When pyrite-type PdSe2 (-1.5% (010) biaxial strain) is calculated with rev-vdW-DF2, the calculated E_gap is 0.00 eV. In experiments on unstrained PdSe2 (layered pentagonal, Pbca), the band gap is 0.49 eV (300 K, photoconductor spectral response).
We ran DFT-LDA on ordered SnS0.5Se0.5 in R-3m, No. 166 (-2% (10-10) biaxial strain) and found that its calculated E_gap is 0.00 eV.
When sillimanite (Al2SiO5) in Pnma, No. 62 is calculated with HSE06 hybrid DFT, the calculated E_gap is 7.04 eV. Experiment gives it a band gap of 9.1 eV (single crystal, XPS valence edge plus core-level electron energy loss onset).
We ran PBEsol+D3 on Al3PAs2 in Cmc21, No. 36 (under uniaxial strain of +3% in the [010] direction, other dimensions fixed) and found that its calculated E_gap is 1.53 eV.
When SnSiO4 in Cmmm (+3% biaxial strain in the (001) plane, other dimensions held) is calculated with PBE+D3, the calculated E_gap is 1.00 eV.
When Sr2AlNbO6 in P4/mmm (+0.75% uniaxial strain along [100]) is calculated with HSE06@PBE, the calculated E_gap is 2.49 eV.
When LaBiAl2O6 in P4/mmm is calculated with HSE06@PBE, the calculated E_gap is 4.48 eV.
When tetragonal rutile SnO2 is calculated with r2SCAN meta-GGA, the calculated E_gap is 1.77 eV. In experiments on it, the band gap is 3.6 eV (bulk).
When anti-CdCl2-type Cs2O (-1.5% (0001) biaxial strain) is calculated with r2SCAN meta-GGA, the calculated E_gap is 1.35 eV. In the lab, unstrained Cs2O (R-3m) shows a band gap of 2.0 eV.
We ran GGA-PBEsol on SnSi2C3 in Cm, No. 8 (+1.5% (001) biaxial strain) and found that its calculated E_gap is 0.94 eV.
We ran HSE06@PBE on ordered SnS0.5Se1.5 in P-3m1, No. 164 (-1% (0001) biaxial strain) (remark: doubtful: the k-points may have missed a band edge, or a crossing of bands) and found that its calculated E_gap is 1.24 eV.
We ran PBE+D3(BJ) on Sc2PCl2Br in P2/m, No. 10 and found that its calculated E_gap is 1.33 eV.
We ran HSE06@PBE on Cs2SnBr3I3 in Fmm2, No. 42 (+2.4% (100) biaxial strain) and found that its calculated E_gap is 1.33 eV. As measured, unstrained Cs2SnBr3I3 (cubic, Fm-3m) has a band gap of 1.43 eV.
When RbYS2 in R-3m, No. 166 is calculated with HSE06@PBE, the calculated E_gap is 3.31 eV. In experiments on RbYS2 (R-3m), the optical gap is 4.04 eV (at room temperature, from photoluminescence excitation spectra, on an Eu-doped single crystal).
We ran DFT-LDA on ordered In0.5Ga0.5N in P3m1, No. 156 (+0.75% (0001) biaxial strain) and found that its calculated E_gap is 0.45 eV. Experiment gives In0.5Ga0.5N (alloy, wurtzite, P63mc) a band gap of 1.75 eV (film, 295 K, optical absorption).
We ran r2SCAN+D3(BJ)-ATM on CdCl2 in R-3m (+2% biaxial strain in the (0001) plane, other dimensions held) and found that its calculated E_gap is 4.04 eV. Measurements on unstrained CdCl2 (R-3m) find a band gap of 6.4 eV (single crystal, near-normal-incidence reflectance).
We ran GGA-PBEsol on α-cristobalite SiO2 in P41212 and found that its calculated E_gap is 5.70 eV. Experiment gives SiO2 (phase not stated) a band gap of 9.0 eV (indirect).
We ran HSE06 hybrid DFT on a two-dimensional crystal of GaTe and found that its calculated E_gap is 2.26 eV.
We ran B3LYP on rock-salt SrO in Fm-3m (at 20 GPa) and found that its calculated E_gap is 5.15 eV. Experiment gives SrO (Fm-3m) at ambient pressure a band gap of 6.0 eV.
When CuAu-ordered GaAs0.5Sb0.5 (-2.4% (001) biaxial strain) is calculated with r2SCAN meta-GGA, the calculated E_gap is 0.31 eV. When unstrained GaAs0.5Sb0.5 (alloy, F-43m) is measured, the band gap is 0.81 eV.
When CoNi2Cu2 in R3m, No. 160 (pressure: 5 GPa) is calculated with GGA-PBEsol, the calculated E_gap is 0.00 eV.
When brownmillerite Sr2In2O5 in Ima2 (+1.6% uniaxial strain along [100]) is calculated with GGA-PBE, the calculated E_gap is 0.98 eV.
When Pb2HfZrO6 in Pmm2, No. 25 is calculated with GGA-PBE, the calculated E_gap is 2.23 eV.
When cubic Ag2O in Pn-3m (-0.75% uniaxial strain along [110]) is calculated with HSE03, the calculated E_gap is 0.97 eV. As measured, unstrained Ag2O (Pn-3m) has a band gap of 1.2 eV (300 K).